When Ti7Al2O15 in C2/m, No. 12 is calculated with Meep, on r²SCAN, the contrast of the mask's dense lines is 100 % and the mask's difference in best focus between two pitches is 13.7 nm.

When BaMg2F6 in P4/mmm is calculated with r2SCAN, the lattice thermal conductivity along a at 300 K by the Boltzmann equation in r2SCAN is 4.52 W/(m K), the lattice thermal conductivity along b at 300 K by the Boltzmann equation in r2SCAN is 4.52 W/(m K), the lattice thermal conductivity along c at 300 K by the Boltzmann equation in r2SCAN is 2.23 W/(m K), the free path beyond which half of the heat is carried at 300 K by the Boltzmann equation in r2SCAN is 20.2 nm, the mean lattice thermal conductivity with one isotope of each element at 300 K by the Boltzmann equation in r2SCAN is 3.77 W/(m K) and the share of the heat-carrying phonons' scattering that is by four-phonon collisions at 300 K by the Boltzmann equation in r2SCAN is 18.0 %.

When Zn2Ag10La in Fmmm, No. 69 is calculated with r2SCAN, the calculated band gap is 0.00 eV.

We ran HSE06 on Bi3SbO7 in Cmcm, No. 63 (carriers: electrons) and found that its least vertical distance from the electrons' band to the next, near its edge, in HSE06 without spin-orbit coupling, up to 5 eV is 0.00 eV.

When Ge2Te3 in P-31m, No. 162 is calculated with r2SCAN, the shear modulus is 11 GPa and the Young's modulus is 27 GPa.

When monoclinic zinc diarsenide is calculated with r²SCAN+rVV10, the lattice thermal conductivity along a at 300 K by the Boltzmann equation in r2SCAN is 10.12 W/(m K), the lattice thermal conductivity along b at 300 K by the Boltzmann equation in r2SCAN is 9.33 W/(m K), the lattice thermal conductivity along c at 300 K by the Boltzmann equation in r2SCAN is 12.84 W/(m K), the free path beyond which half of the heat is carried at 300 K by the Boltzmann equation in r2SCAN is 201.9 nm, the mean lattice thermal conductivity with one isotope of each element at 300 K by the Boltzmann equation in r2SCAN is 10.84 W/(m K) and the share of the heat-carrying phonons' scattering that is by four-phonon collisions at 300 K by the Boltzmann equation in r2SCAN is 7.6 %.

When AgInTeS in I212121 is calculated with r2SCAN, the volume is 28.9 Å³/atom.

We ran r2SCAN on Lu4Ba3O9 in R3, No. 146 and found that its electronic permittivity is 4.01, its lowest optical vibration at Γ is 34 cm⁻¹ and its highest vibration at Γ, with the longitudinal shift is 685 cm⁻¹.

When NaCl-type calcium telluride is calculated with a fit to the RPA's screening (on r²SCAN's bands), the inverse range of the screening is 1.18 Å⁻¹.

We ran r2SCAN on Al4Fe9La6As in I4/mcm, No. 140 and found that its shear modulus is 28 GPa and its Young's modulus is 74 GPa.

When the (110) facet of CrMgSrF7 in P21/c, No. 14 is calculated with r²SCAN+U, the surface energy is 0.58 J/m2.

We ran perturbation theory (r²SCAN) on SrGeSe2 in Pmc21, No. 26 and found that its electronic permittivity, as AMSET was given it is 9.7.

When Rh5Ru4 in I4/mmm, No. 139 is calculated with r2SCAN, the magnetic moment is 0.00 μB/atom.

We ran r²SCAN+U on Ni2NaIO6 in R-3, No. 148 and found that its shear modulus is 34 GPa and its Young's modulus is 87 GPa.

We ran r²SCAN+rVV10 on the (10-14) facet of Sn2Li5 in R-3m, No. 166 and found that its surface energy is 0.78 J/m2.

When Pt3GdSi in P4mm, No. 99 is calculated with r²SCAN+rVV10, the calculated band gap is 0.00 eV. In experiments on Pt3GdSi (P4mm), the band gap is 0 eV (metallic, no gap).

When Nb2Tl4O7 in P-3m1, No. 164 is calculated with r2SCAN, the shear modulus is 14 GPa and the Young's modulus is 36 GPa.

When Cr3GaMg2S8 in R-3m, No. 166 (temperature: 300) is calculated with HSE06 (remark: without scattering by spins), the lattice thermal conductivity in its best direction at 300 K by the Boltzmann equation in HSE06 is 11.41 W/(m K), the mean lattice thermal conductivity with one isotope of each element at 300 K by the Boltzmann equation in HSE06 is 11.29 W/(m K), the lattice thermal conductivity along a at 300 K by the Boltzmann equation in HSE06 is 11.41 W/(m K), the lattice thermal conductivity along b at 300 K by the Boltzmann equation in HSE06 is 11.41 W/(m K) and the lattice thermal conductivity along c at 300 K by the Boltzmann equation in HSE06 is 10.67 W/(m K).

When Ag2GaBS4 in I-4 is calculated with r2SCAN, the lattice thermal conductivity along c at 300 K by the Boltzmann equation in r2SCAN is 0.75 W/(m K).

When W3CoB3 in Cmcm is calculated with r2SCAN, the volume is 10.2 Å³/atom. As measured, it has a volume of 10.24 Å³/atom (diffraction).

When SrMgNiP2O8 in P-1, No. 2 is calculated with r²SCAN+U, the volume is 11.7 Å³/atom.

We ran phonons alone in r²SCAN, at 300 K on Sc4GeSe3 in I4/mmm, No. 139 and found that its mean free path of electrons at 300 K in r2SCAN, with any correction for spin-orbit coupling is 7.1 nm and its phonon-limited resistivity at 300 K is 24.15 μΩ cm.

We ran r2SCAN on AlZnSc in Immm, No. 71 (remark: the magnetic order is undecided) and found that its magnetic moment is 0.05 μB/atom.

When Ca4Sr8Ba in I4/m, No. 87 is calculated with PBEsol, the bulk modulus is 13 GPa.